Computed values

## monoclinic CaTiPd4P4 [C2/m]
DFT-PBE results
mean density of states in a window of roughly ±0.2 eV centred on E<sub>F</sub>: 0.514 states/eV per atom

## black arsenic, external pressure of 1 GPa
r2SCAN+rVV10 results
remark: doubtful: it relaxed to a cell whose proportions differ from the given one's by over 8%
mean density of states in a window of roughly ±0.2 eV centred on E<sub>F</sub>: 0.018 states/eV per atom

## CdZnO2 [R-3m]
DFT-PBE results
remark: doubtful
mean density of states in a window of roughly ±0.2 eV centred on E<sub>F</sub>: 0.016 states/eV per atom

## D022 tantalum trialuminide
DFT-PBE results
mean density of states in a window of roughly ±0.2 eV centred on E<sub>F</sub>: 0.165 states/eV per atom
Fermi-surface average of v<sub>F</sub>: 3.452 10⁵ m/s

## Mn<sub>2</sub>SbBr [R3m]
rev-vdW-DF2 results
mean density of states in a window of roughly ±0.2 eV centred on E<sub>F</sub>: 0.529 states/eV per atom
Fermi-surface average of v<sub>F</sub>: 2.417 10⁵ m/s
maximum spin magnetic moment on a single atom: 3.015 Bohr magnetons

## rutile molybdenum(IV) oxide, external pressure of 5 GPa
optB86b-vdW results
mean density of states in a window of roughly ±0.2 eV centred on E<sub>F</sub>: 0.468 states/eV per atom
electron spin polarization in an energy window around E<sub>F</sub>: 32.38 %
maximum spin magnetic moment on a single atom: 1.711 Bohr magnetons

## Nb<sub>3</sub>Ta<sub>2</sub>N<sub>5</sub> [P-6m2]
PW91 results
remark: doubtful
mean density of states in a window of roughly ±0.2 eV centred on E<sub>F</sub>: 0.070 states/eV per atom

## NiPtGeSi [P4mm]
DFT-PBEsol results
remark: doubtful
mean density of states in a window of roughly ±0.2 eV centred on E<sub>F</sub>: 0.233 states/eV per atom

## Co<sub>2</sub>FeSi<sub>6</sub> [P-3m1]
r2SCAN+rVV10 results
mean density of states in a window of roughly ±0.2 eV centred on E<sub>F</sub>: 0.499 states/eV per atom

## Fe<sub>3</sub>Mn [P4/mmm]
DFT-PBEsol results
mean density of states in a window of roughly ±0.2 eV centred on E<sub>F</sub>: 1.039 states/eV per atom
Fermi-surface average of v<sub>F</sub>: 2.519 10⁵ m/s
electron spin polarization in an energy window around E<sub>F</sub>: 40.06 %
maximum spin magnetic moment on a single atom: 2.260 Bohr magnetons

## VBiO<sub>3</sub> [R3m]
DFT-PBEsol results
mean density of states in a window of roughly ±0.2 eV centred on E<sub>F</sub>: 0.610 states/eV per atom
electron spin polarization in an energy window around E<sub>F</sub>: 96.79 %
maximum spin magnetic moment on a single atom: 1.760 Bohr magnetons

## GaAgOS [P3m1]
DFT-PBEsol results
mean density of states in a window of roughly ±0.2 eV centred on E<sub>F</sub>: 0.388 states/eV per atom
Fermi-surface average of v<sub>F</sub>: 2.569 10⁵ m/s

## Ag (elemental silver) [Fm-3m]
DFT-PBE results
mean density of states in a window of roughly ±0.2 eV centred on E<sub>F</sub>: 0.270 states/eV per atom
Fermi-surface average of v<sub>F</sub>: 14.20 10⁵ m/s
G<sub>Hill</sub>: 25.71 GPa
isotropic Young's modulus in the Voigt–Reuss–Hill (VRH) scheme: 70.21 GPa
elastic modulus C<sub>11</sub>: 101.0 GPa
elastic modulus C<sub>12</sub>: 79.91 GPa
observed: shear modulus 28 GPa (single crystal), Young's modulus 82.7 GPa (fcc), C11 124 GPa (single crystal, 300 K), C12 93 GPa (single crystal, 300 K)

## TiPtSe4 [P-3m1]
r2SCAN+rVV10 results
mean density of states in a window of roughly ±0.2 eV centred on E<sub>F</sub>: 0.233 states/eV per atom

## Bi<sub>2</sub>RuBa [I4/mmm]
DFT-r2SCAN results
remark: doubtful
mean density of states in a window of roughly ±0.2 eV centred on E<sub>F</sub>: 0.417 states/eV per atom

## CuCo<sub>3</sub>WTa [R3m]
DFT-PBE results
mean density of states in a window of roughly ±0.2 eV centred on E<sub>F</sub>: 1.288 states/eV per atom